With PBE+D3(BJ), we obtain for a neutral sulfur interstitial in tetragonal silicon disulfide [I-42d] (periodic cell with 24 atoms) a calculated largest spacing between adjacent energy levels near the Fermi level of 2.262 eV and a calculated energy gap between occupied and unoccupied states of 2.262 eV.

With revPBE, we obtain for orthorhombic InY3N4 [Pmmm] an average volume per atom of 14.6 Å3/atom.

With r²SCAN, we obtain for neutral antisite chromium on the titanium sublattice (site 1 of 2) in monoclinic CrVTi4C4 [C2/m] (30-atom cell, μ_i = μ_i(pure element)) (remark: doubtful: it includes the strain energy of another functional's geometry) a formation enthalpy of 1.08 eV.

Calculations on rhombohedral CdPbSSe(11-20) [R3m] (d_slab = 6.0 Å) with PBEsol yield an average nearest-neighbor distance ⟨d_NN⟩ of 2.544 Å, a film thickness t from the outermost nuclear positions of 5.253 Å and a minimum interatomic distance of 2.425 Å.

With PBEsol, we obtain for phenacite-type germanium(IV) nitride a mean electronic dielectric constant ε_∞ of 5.186, a long-wavelength index of refraction (isotropic average) of 2.277 and a birefringence (n_e − n_o) of 0.026. Experiment gives Ge3N4 (Fd-3m) a refractive index of 2.4 (Brillouin scattering combined with laser ultrasonics).

Calculations on cubic ordered AlAs0.25P0.75 [P-43m] with PET-OMAD-S+D3(BJ) (machine-learned potential) yield a B_0 of 83 GPa.

With PBEsol, we obtain for cubic Al2CoRu(110) [Fm-3m] (d_slab = 4.1 Å) an average nearest-neighbor distance ⟨d_NN⟩ of 2.519 Å, a film thickness t from the outermost nuclear positions of 2.444 Å and a minimum interatomic distance of 2.513 Å.

With revTPSS, we obtain for the neutral lanthanum vacancy in monoclinic lanthanum yttrium oxide [Cm] (30-atom supercell at +4.5% (10-10) epitaxial strain) a net spin magnetic moment per cell of 3 μ_B and a maximum local spin moment of 0.422 μ_B.

Calculations on beta-NaFeO2-type magnesium silicon nitride(100) (d_slab = 13.3 Å) with r²SCAN yield a conduction band minimum below the vacuum level of 2.34 eV.

With HSE06, we obtain for Sb substituting for Mo in 2H-MoSe2 [P63/mmc] (1 in 8) a net spin magnetic moment per cell of 1 μ_B and a maximum local spin moment of 0.375 μ_B.

With PBE, we obtain for a (111) film of Ag3In (about 10 Å thick, with Li for the outermost Ag) an average nearest-neighbor distance ⟨d_NN⟩ of 2.860 Å, a thickness between the outermost atoms of 7.199 Å and a distance from a substituent to the closest unsubstituted atom of the slab of 2.843 Å.

With vdW-DF-cx, we obtain for Pt substituting for Pd in SrPd2Ge2 [I4/mmm] (1 in 10) a D(E) averaged from about 0.4 eV below to about 0.4 eV above E_F of 0.533 states/eV per atom.

Calculations on rhombohedral ordered Hg0.8Zn0.2Se(11-20) [R3m] (d_slab = 4.3 Å) with r²SCAN+D3(BJ) yield a calculated band gap E_g of 1.59 eV.

With r²SCAN, we obtain for tetragonal Hf2CN(110) [P4/mmm] (d_slab = 4.6 Å) (remark: doubtful: it includes the strain energy of another functional's geometry) a surface energy γ of 1.91 J/m^2.

With PBE+D3(BJ), we obtain for monoclinic bismuth monobromide [C2/m] an average volume per atom of 34.4 Å3/atom.

With PBEsol+D3(BJ), we obtain for a 2D sheet of rhombohedral bismuth triselenide [R-3m] (2 ML) an IP of 5.60 eV.

Calculations on tetragonal Au4Ti(110) [I4/m] (d_slab = 13.7 Å) with r²SCAN yield a D(E) averaged from about 0.2 eV below to about 0.2 eV above E_F of 0.497 states/eV per atom.

With PBEsol, we obtain for a (110) film of Hf2PtCu (about 9 Å thick, with Au for the outermost Cu) a D(E) averaged from about 0.2 eV below to about 0.2 eV above E_F of 0.847 states/eV per atom.

With r²SCAN, we obtain for monoclinic ordered Sc0.8In0.2N(100) [C2/m] (d_slab = 13.8 Å) a surface energy γ of 3.44 J/m^2.

With r²SCAN, we obtain for tetragonal InPd [P4/mmm] ((001) biaxial strain, ε_∥ = +1%) a D(E) averaged from about 0.4 eV below to about 0.4 eV above E_F of 0.338 states/eV per atom.

With PBE, we obtain for hexagonal Ga3Y(0001) [P6_3/mmc] (d_slab = 6.8 Å) (remark: doubtful) a D(E) averaged from about 0.2 eV below to about 0.2 eV above E_F of 0.417 states/eV per atom.

With PBEsol, we obtain for the (010) surface of MgZn3O4 [Cm] (4.9 Å film) an IP of 5.80 eV.

Calculations on the neutral indium vacancy (site 3 of 5) in trigonal GaIn5P6 [P3m1] (36-atom cell, μ_i = μ_i(pure element)) with r²SCAN (remark: doubtful: it includes the strain energy of another functional's geometry) yield a formation enthalpy of 4.65 eV.

Calculations on neutral interstitial fluorine in cubic Ga4P3N [P-43m] (periodic cell with 32 atoms) with PBE yield a max. displacement of host atoms of 0.113 Å.

With revPBE, we obtain for arsenic on the germanium site in tetragonal Zr2Ge2PCl [P4mm] (substituted fraction x = 1/8) (remark: doubtful) a D(E) averaged from about 0.4 eV below to about 0.4 eV above E_F of 0.267 states/eV per atom.

Calculations on orthorhombic ordered Zr0.5Ti0.5Si(100) [Pmn2_1] (d_slab = 3.7 Å) with PBE yield a D(E) averaged from about 0.2 eV below to about 0.2 eV above E_F of 0.730 states/eV per atom.

With PBE+D3(BJ), we obtain for a 2D sheet of 1T-titanium diselenide (1 ML) a D(E) averaged from about 0.2 eV below to about 0.2 eV above E_F of 0.304 states/eV per atom.

With LDA+SOC, we obtain for tetragonal ordered Ta0.5Nb0.5 [P4/nmm] a D(E) averaged from about 0.4 eV below to about 0.4 eV above E_F of 1.386 states/eV per atom.

Calculations on a neutral C vacancy (4-fold site) in NbSiC2 [P63mc] (32-atom cell, from the pure elements) with LDA yield a formation enthalpy of 0.19 eV.

Calculations on orthorhombic IrTaSi [Pnma] with r²SCAN yield a D(E) averaged from about 0.4 eV below to about 0.4 eV above E_F of 0.268 states/eV per atom.

Calculations on neutral antisite sulfur on the tin sublattice in a sheet of tin(IV) sulfide (periodic cell with 36 atoms) with HSE06 yield an IP of 7.20 eV.

With PBEsol, we obtain for monoclinic InAl2Sc9N12 [C2/m] a mass per unit volume of 4.731 g/cm^3, an average nearest-neighbor distance ⟨d_NN⟩ of 2.172 Å, a cell length a of 5.440 Å, a unit-cell edge length b of 9.422 Å, a c of 10.31 Å and a β angle of the conventional unit cell of 100.1 °.